Calculated properties

Formula & Space group & System & Method & Result & experimental value \\
\hline
vanadium(IV) selenide (VSe$_{2}$) & - & free-standing 2D crystal & PBE & unit-cell edge length a 3.349 Å; average nearest-neighbour interatomic distance 2.495 Å; thickness t measured between outermost atomic centres 3.153 Å & - \\
Ga$_{5}$Al$_{3}$Se$_{8}$ & P3m1 & -2% biaxial strain in the (0001) plane & r2SCAN+D3(BJ) & unit-cell edge length a 3.675 Å; lattice parameter c 32.72 Å; mass density 4.606 g cm⁻³; average nearest-neighbour interatomic distance 2.429 Å; distance from aluminum to the closest atom in its first coordination shell 2.418 Å; maximum first-shell bond length around aluminum 2.483 Å & - \\
LiZn4PBi2 & P4/mmm & at 1.5 GPa & PBEsol & unit-cell edge length a 4.202 Å; lattice parameter c 11.50 Å; mass density 5.868 g cm⁻³; average nearest-neighbour interatomic distance 2.570 Å; distance from zinc to the closest atom in its first coordination shell 2.523 Å; maximum first-shell bond length around zinc 2.971 Å & - \\
La$_{2}$Co$_{2}$AlAs & P4mm & +1% biaxial strain in the (001) plane & PBE & unit-cell edge length a 4.256 Å; lattice parameter c 7.036 Å; mass density 6.482 g cm⁻³; average nearest-neighbour interatomic distance 2.639 Å; distance from arsenic to the closest atom in its first coordination shell 2.445 Å; maximum first-shell bond length around arsenic 2.445 Å & - \\
Al$_{2}$PAs & P$\bar{4}$m2 & - & PBE & unit-cell edge length a 3.972 Å; lattice parameter c 5.618 Å; mass density 2.996 g cm⁻³; average nearest-neighbour interatomic distance 2.418 Å & - \\
FeCo2As2O9 & I4cm & - & PBE+U & unit-cell edge length a 9.298 Å; lattice parameter c 9.578 Å & - \\
Cs2CdSe2O6 & R-3m & -1.5% biaxial strain in the (10-10) plane & LDA & unit-cell edge length a 5.784 Å; lattice parameter c 19.86 Å; mass density 5.550 g cm⁻³; average nearest-neighbour interatomic distance 1.997 Å; distance from cadmium to the closest atom in its first coordination shell 2.290 Å; maximum first-shell bond length around cadmium 2.316 Å & unstrained Cs2CdSe2O6 (R-3m): a = 5.825, c = 20.801 Å (298 K, diffraction) \\
Ge$_{5}$C$_{7}$ & P3m1 & -2% biaxial strain in the (0001) plane & rVV10 & unit-cell edge length a 2.920 Å; lattice parameter c 18.64 Å; mass density 5.394 g cm⁻³; average nearest-neighbour interatomic distance 1.819 Å; distance from carbon to the closest atom in its first coordination shell 1.494 Å; maximum first-shell bond length around carbon 1.924 Å & - \\
ZrWSe$_{5}$ & I4mm & at 3 GPa & PBE & unit-cell edge length a 6.900 Å; lattice parameter c 11.01 Å; mass density 4.243 g cm⁻³; average nearest-neighbour interatomic distance 2.380 Å; distance from zirconium to the closest atom in its first coordination shell 2.447 Å; maximum first-shell bond length around zirconium 2.533 Å & - \\
PtNi3 & P2/m & at 8 GPa & PBE & unit-cell edge length a 2.560 Å; b 4.259 Å; lattice parameter c 4.403 Å; mass density 12.85 g cm⁻³; average nearest-neighbour interatomic distance 2.468 Å; distance from nickel to the closest atom in its first coordination shell 2.457 Å & - \\
WMo & Cmmm & -1.2% biaxial strain in the (001) plane & PBE & unit-cell edge length a 3.137 Å; b 4.447 Å; lattice parameter c 4.524 Å; mass density 14.72 g cm⁻³; average nearest-neighbour interatomic distance 2.721 Å; distance from molybdenum to the closest atom in its first coordination shell 2.721 Å & - \\
GeBi$_{2}$Te$_{4}$ & I$\bar{4}$m2 & - & PBE & unit-cell edge length a 6.230 Å; lattice parameter c 12.26 Å; mass density 6.984 g cm⁻³; average nearest-neighbour interatomic distance 3.055 Å & GeBi2Te4 (trigonal, R-3m): density 7.512 g/cm³ (calculated from X-ray cell) \\
In$_{2}$NP & R3m & -1% biaxial strain in the (0001) plane & PBE & unit-cell edge length a 3.842 Å; lattice parameter c 38.78 Å; mass density 5.520 g cm⁻³; average nearest-neighbour interatomic distance 2.310 Å; distance from nitrogen to the closest atom in its first coordination shell 2.183 Å; maximum first-shell bond length around nitrogen 2.302 Å & - \\
Cd$_{7}$S$_{6}$Se & R3m & -1% biaxial strain in the (0001) plane & PBE & unit-cell edge length a 4.178 Å; lattice parameter c 73.03 Å; mass density 4.774 g cm⁻³; average nearest-neighbour interatomic distance 2.569 Å; distance from cadmium to the closest atom in its first coordination shell 2.557 Å; maximum first-shell bond length around cadmium 2.673 Å & - \\
Pt$_{6}$GeIn & P4/mmm & at 1.5 GPa & PBEsol & unit-cell edge length a 3.945 Å; lattice parameter c 7.880 Å; mass density 18.39 g cm⁻³; average nearest-neighbour interatomic distance 2.757 Å; average nearest-neighbor distance at the 12-coordinate In site 2.817 Å & - \\
Hf2Zr2AuCu & C2/m & - & PBEsol & unit-cell edge length a 11.68 Å; b 3.208 Å; lattice parameter c 6.421 Å; mass density 11.47 g cm⁻³; average nearest-neighbour interatomic distance 2.869 Å; angle β between the conventional lattice vectors a and c 105.6 ° & - \\
Co$_{2}$Pd$_{2}$Mn & R3m & +2.4% biaxial strain in the (0001) plane & PBEsol & unit-cell edge length a 2.732 Å; lattice parameter c 30.64 Å; mass density 9.699 g cm⁻³; average nearest-neighbour interatomic distance 2.502 Å; distance from cobalt to the closest atom in its first coordination shell 2.398 Å; maximum first-shell bond length around cobalt 2.732 Å & - \\
Gd$_{2}$Ni$_{7}$P$_{4}$ & Pmn2$_{1}$ & - & PBE+U & unit-cell edge length a 3.719 Å; b 9.173 Å; lattice parameter c 10.32 Å & - \\
MnFeSe$_{2}$ & P$\bar{4}$m2 & - & rev-vdW-DF2 & unit-cell edge length a 3.541 Å; lattice parameter c 5.775 Å; mass density 6.162 g cm⁻³; average nearest-neighbour interatomic distance 2.375 Å; distance from iron to the closest atom in its first coordination shell 2.375 Å; maximum first-shell bond length around iron 2.504 Å & - \\
niobium oxide trichloride (NbOCl$_{3}$) & P4$_{2}$/mnm & -2.4% biaxial strain in the (001) plane & r2SCAN+D3(BJ) & unit-cell edge length a 10.66 Å; lattice parameter c 3.800 Å; mass density 3.311 g cm⁻³; average nearest-neighbour interatomic distance 2.184 Å; distance from chlorine to the closest atom in its first coordination shell 2.271 Å; maximum first-shell bond length around chlorine 2.552 Å & unstrained NbOCl3 (P42/mnm): density 3.05 g/cm³; unstrained NbOCl3 (tetragonal, P42/mnm): a = 10.87, c = 3.96 Å \\
ScInAlN$_{3}$ & P3m1 & +0.75% uniaxial strain along [11-20] & r2SCAN & unit-cell edge length a 3.124 Å; lattice parameter c 30.50 Å; mass density 5.864 g cm⁻³; average nearest-neighbour interatomic distance 2.170 Å; distance from scandium to the closest atom in its first coordination shell 2.203 Å; maximum first-shell bond length around scandium 2.238 Å & - \\
zavaritskite (bismuthyl fluoride) & - & - & r2SCAN & unit-cell edge length a 3.746 Å; lattice parameter c 6.207 Å; mass density 9.305 g cm⁻³; average nearest-neighbour interatomic distance 2.435 Å; shortest Bi nearest-neighbor distance 2.277 Å & a = 3.75, c = 6.23 Å (zavaritskite), density 9.1 g/cm³ (E0_1 type) \\
PbSrTi$_{2}$O$_{6}$ & P4mm & - & PBE & unit-cell edge length a 3.922 Å; lattice parameter c 8.185 Å; mass density 6.416 g cm⁻³; average nearest-neighbour interatomic distance 2.043 Å; distance from titanium to the closest atom in its first coordination shell 1.803 Å; maximum first-shell bond length around titanium 1.978 Å & - \\
Li$_{8}$TiO$_{6}$ & P6$_{3}$cm & - & LDA & unit-cell edge length a 5.427 Å; lattice parameter c 10.54 Å; mass density 2.464 g cm⁻³; average nearest-neighbour interatomic distance 1.869 Å & - \\
MoVS$_{2}$Se$_{2}$ & P3m1 & +3% biaxial strain in the (0001) plane & PBE+D3(BJ) & unit-cell edge length a 3.311 Å; lattice parameter c 11.98 Å; mass density 5.389 g cm⁻³; average nearest-neighbour interatomic distance 2.439 Å; distance from sulfur to the closest atom in its first coordination shell 2.366 Å; maximum first-shell bond length around sulfur 2.424 Å & - \\
InAlN$_{2}$ & P3m1 & - & PBE & unit-cell edge length a 3.347 Å; lattice parameter c 16.41 Å; mass density 5.313 g cm⁻³; average nearest-neighbour interatomic distance 1.992 Å; shortest In nearest-neighbor distance 2.110 Å & - \\
Pb$_{2}$VO$_{2}$F$_{5}$ & P$\bar{1}$ & - & PBE+U & unit-cell edge length a 5.995 Å; b 7.361 Å; lattice parameter c 8.202 Å & a = 5.668, b = 7.349, c = 8.315 Å (single crystal, 100 K, single-crystal X-ray diffraction, on the paper's own axes) \\
Al$_{2}$Mo & P$\bar{3}$m1 & - & PBEsol & unit-cell edge length a 4.375 Å; lattice parameter c 2.689 Å; mass density 5.583 g cm⁻³; average nearest-neighbour interatomic distance 2.597 Å & - \\
AgInCuSn & Pm & at 0.5 GPa & PBE & unit-cell edge length a 5.722 Å; b 4.235 Å; lattice parameter c 6.919 Å; mass density 8.050 g cm⁻³; average nearest-neighbour interatomic distance 2.711 Å; distance from tin to the closest atom in its first coordination shell 2.608 Å & - \\
MnVBiSb & P3m1 & at 2 GPa & PBEsol & unit-cell edge length a 3.962 Å; lattice parameter c 5.837 Å; mass density 9.136 g cm⁻³; average nearest-neighbour interatomic distance 2.687 Å; average nearest-neighbor distance at the 6-coordinate Bi site 2.746 Å & - \\
Cu$_{3}$Zn$_{2}$Al$_{5}$ & Cm & - & PBEsol & unit-cell edge length a 12.10 Å; b 4.174 Å; lattice parameter c 7.030 Å; mass density 5.224 g cm⁻³; average nearest-neighbour interatomic distance 2.477 Å; angle β between the conventional lattice vectors a and c 125.2 ° & - \\
LiH$_{2}$OCl & Cmcm & - & PBE & unit-cell edge length a 7.708 Å; b 7.811 Å; lattice parameter c 7.651 Å; mass density 1.742 g cm⁻³; average nearest-neighbour interatomic distance 1.443 Å; distance from lithium to the closest atom in its first coordination shell 2.022 Å & a = 7.583, b = 7.681, c = 7.623 Å (diffraction, on the paper's own axes); LiH2OCl (tetragonal): density 1.78 g/cm³ \\